We ran HSE06 on tetragonal ZnGa2GeN4 [I-42m, no. 121] and found that its theoretical least direct gap is 2.95 eV and its theoretical band gap with spin-orbit coupling is 2.95 eV. Experimentally, ZnGa2GeN4 (alloy, P63mc) has a band gap of 3.02 eV.
We ran HSEsol on monoclinic Cu2Ga2Se3S [C2, no. 5] and found that its theoretical least direct gap is 1.59 eV and its density is 5.41 g/cm³. In experiments on CuGaS0.5Se1.5 (alloy, I-42d), the optical gap is 1.67 eV (absorption).
When Si4TeSe3 [Pmn21] is calculated with HSE06, the theoretical least direct gap is 0.52 eV and the theoretical band gap with spin-orbit coupling is 0.31 eV.
We ran HSE06 on monoclinic AgCuAl2Te2Se2 [C2, no. 5] and found that its theoretical least direct gap is 1.90 eV and its theoretical band gap with spin-orbit coupling is 1.76 eV.
We ran HSE06 on chalcopyrite MgGeSb2 and found that its theoretical least direct gap is 1.00 eV and its theoretical band gap with spin-orbit coupling is 0.82 eV.
When hexagonal KZnAs [P63/mmc, no. 194] is calculated with HSE06, the theoretical least direct gap is 1.24 eV and the theoretical band gap with spin-orbit coupling is 1.14 eV.
We ran HSE06 on Sc2GeO5 [C2/c] and found that its theoretical least direct gap is 6.12 eV, its theoretical band gap with spin-orbit coupling is 6.12 eV, its density is 4.03 g/cm³ and its energy above competing phases is 49 meV/atom.
When cubic Pb2Lu2O7 [Fd-3m, no. 227] is calculated with HSE06, the theoretical least direct gap is 2.22 eV and the theoretical band gap with spin-orbit coupling is 2.17 eV.
We ran HSE06 on orthorhombic K2SiN2 [Ibam, no. 72] and found that its theoretical least direct gap is 3.52 eV.
When monoclinic CaPbI4 [C2/m, no. 12] is calculated with HSE06+D3, the theoretical least direct gap is 3.48 eV, the theoretical band gap with spin-orbit coupling is 2.61 eV, the density is 5.32 g/cm³ and the energy above competing phases is 1 meV/atom.
When tetragonal Ba2HfO4 [I4/mmm, no. 139] is calculated with HSE06, the theoretical least direct gap is 5.06 eV and the theoretical band gap with spin-orbit coupling is 4.84 eV.
When K2HfSe3 [C2/m] is calculated with HSE06, the theoretical least direct gap is 3.02 eV and the theoretical band gap with spin-orbit coupling is 2.69 eV.